Simulation summary

r²SCAN+D4 gives haydeeite (Cu$_{3}$Mg(OH)$_{6}$Cl$_{2}$) an E$_{form}$ of -1.22 eV/atom.
DFT (LDA) predicts that cubic TaN has an a-axis length of 4.348 angstrom. Measurements on it find a = 4.336 Å (δ, fcc).
MS2 gives stannite Cu$_{2}$CdSnSe$_{4}$ [I$\bar{4}$2m] a theoretical VBM–CBM gap of 0.00 eV. When it is measured, the band gap is 0.89 eV.
OFR2 gives beta-Na$_{2}$S$_{2}$ a theoretical minimum vertical gap between the valence and conduction bands of 1.37 eV.